Simulation summary

Task: estimate the optB88-vdW result for stannite CdCu₂SiTe₄ ((100)-plane biaxial strain: -4.5%).
Answer: calculated band gap 0.26 eV

As measured, SnCdP2 (I-42d) has a band gap of 1.17 eV (chalcopyrite).
Q: What does HSE give for chalcopyrite SnCdP₂ in No. 122?
A: The calculated band gap is 1.21 eV.

Q: What does GGA-PBEsol give for Pb2STe in R-3m (R-3m order with 38% unlike pairs)?
A: The formation energy is -0.44 eV per atom.

Task: estimate the BLYP result for orthorhombic Ga₄Ti₂Hf in No. 71.
Answer: density of states within about 0.2 eV of the Fermi level 0.487 states/eV per atom

Task: estimate the GGA-PBEsol result for Mn3VRh4 in Im-3m.
Answer: density of states within about 0.2 eV of the Fermi level 0.708 states/eV per atom, spin polarisation near the Fermi level 39.96 %, shear modulus (Hill average) 86.86 GPa, Young's modulus (Hill average) 229.1 GPa, largest spin moment on one atom 3.567 μB and Poisson's ratio (Hill average) 0.319

Q: What does PET-MAD-S 1.6 (machine-learned potential) give for orthorhombic Al₂Ba₃Ge₂ in No. 71?
A: The shear modulus (Hill average) is 23.52 GPa, the Young's modulus (Hill average) is 58.42 GPa, the Poisson's ratio (Hill average) is 0.242, the longitudinal speed of sound in a polycrystal is 3.901 km/s, the transverse speed of sound in a polycrystal is 2.276 km/s and the elastic Debye temperature is 236.9 K.

Task: estimate the rev-vdW-DF2 result for NaCaTlSn in F-43m.
Answer: calculated band gap 0.16 eV

As measured, CdSe (P63mc) has a volume of 28.05 Å³/atom (diffraction).
Q: What does LDA give for zinc-blende CdSe in No. 216?
A: The volume is 27.7 Å³ per atom.

Q: What does HSE12s give for monoclinic CuIn₄O₇ in No. 12?
A: The calculated band gap is 0.00 eV.

Q: What does MACE-MPA-0 (machine-learned potential) give for tetragonal Ru₆SiSb in No. 123?
A: The elastic constant C44 is 83.19 GPa, the Poisson's ratio (Hill average) is 0.386, the longitudinal speed of sound in a polycrystal is 5.424 km/s, the transverse speed of sound in a polycrystal is 2.334 km/s and the elastic Debye temperature is 321.7 K.

Task: estimate the r²SCAN result for trigonal Mo₂ZnMgN₄ in No. 164 (under uniaxial strain of -1.2% in the [0001] direction).
Answer: lattice constant a 2.907 Å, lattice constant c 10.70 Å, density 7.157 g/cm³, mean distance to the nearest neighbour 2.132 Å, shortest distance from Mo to its first shell of neighbours 2.114 Å and longest distance from Mo to its first shell of neighbours 2.124 Å

Task: estimate the MACE-MPA-0 (machine-learned potential) result for Ta4VC4 in I4/m.
Answer: volume 11.8 Å³ per atom